Computed values

r²SCAN run on GaTaO4 (I41md) finished: heat of formation = -2.65 eV per atom
r²SCAN run on orthorhombic F4 Li7 Nb1 O4 (Fmm2, No. 42) finished: heat of formation = -2.87 eV per atom
HSE06+D3 run on trigonal platinum disulphide (PtS2) (P-3m1, No. 164) finished: heat of formation = -0.42 eV per atom [measured: formation enthalpy -26 kcal/mol (298 K)]
r²SCAN run on rhombohedral Bi2 Ni1 Se1 (R-3m, No. 166) finished: heat of formation = -0.14 eV per atom
PBEsol run on hexagonal Be1 Ge1 Li1 (P-6m2, No. 187) finished: heat of formation = -0.10 eV per atom
r²SCAN run on orthorhombic Al1 C1 Li1 (Pnma, No. 62) finished: heat of formation = -0.23 eV per atom
r²SCAN+rVV10 run on orthorhombic germanium(II) telluride (GeTe) (Cmc21, No. 36) finished: heat of formation = -0.04 eV per atom [measured: GeTe (R3m): formation enthalpy -33.4 kJ/mol (298 K)]
r²SCAN+rVV10 run on K2AgNbS4 (Fddd) finished: heat of formation = -1.16 eV per atom
PBEsol run on tetragonal I1 Mg2 Sb1 (I-42d, No. 122) finished: heat of formation = -0.48 eV per atom
r²SCAN run on orthorhombic As1 In1 Ni3 (Pbcm, No. 57) finished: heat of formation = -0.21 eV per atom
r²SCAN+D4 run on monoclinic gallium monosulfide (GaS) (C2/m, No. 12) finished: heat of formation = -0.71 eV per atom [measured: GaS (P63/mmc): formation enthalpy -210 kJ/mol (298 K, thermochemical tables)]
r²SCAN+rVV10 run on La4OTe4 (P-43m) finished: heat of formation = -2.21 eV per atom
r²SCAN run on rhombohedral B1 Br2 In1 O3 Zn2 (R3, No. 146) finished: heat of formation = -1.62 eV per atom
r²SCAN run on Heusler Ru2MnGe finished: heat of formation = -0.35 eV per atom
r²SCAN run on tetragonal lutetium(III) phosphate (LuPO4) (I-42m, No. 121) finished: heat of formation = -3.16 eV per atom [measured: LuPO4 (I41/amd): formation enthalpy -1956 kJ/mol, or -3.378 eV/atom (powder, 298.15 K, oxide-melt solution calorimetry)]
HSE06 run on elpasolite K2NaAlH6 finished: heat of formation = -0.28 eV per atom
r²SCAN run on tetragonal Ge1 Ta3 (I-4, No. 82) finished: heat of formation = -0.31 eV per atom
r²SCAN run on orthorhombic Li4 O6 Sc1 Ta1 (Immm, No. 71) finished: heat of formation = -2.87 eV per atom
r²SCAN+rVV10 run on orthorhombic Al1 F6 Mg1 Rb1 (Imma, No. 74) finished: heat of formation = -3.77 eV per atom
r²SCAN run on orthorhombic caesium hexafluorotantalate (CsTaF6) (Cmmm, No. 65) finished: heat of formation = -3.52 eV per atom
r²SCAN run on tetragonal La2 Ni1 Pd5 (P4/mmm, No. 123) finished: heat of formation = -0.66 eV per atom
r²SCAN run on hexagonal Ga1 In1 Sr1 (P63/mmc, No. 194) finished: heat of formation = -0.55 eV per atom
HSE06 run on orthorhombic Bi1 Br1 Mg1 O2 (Cmcm, No. 63) finished: heat of formation = -1.68 eV per atom
r²SCAN+rVV10 run on AgAu3O6 (I41/a) finished: heat of formation = -0.10 eV per atom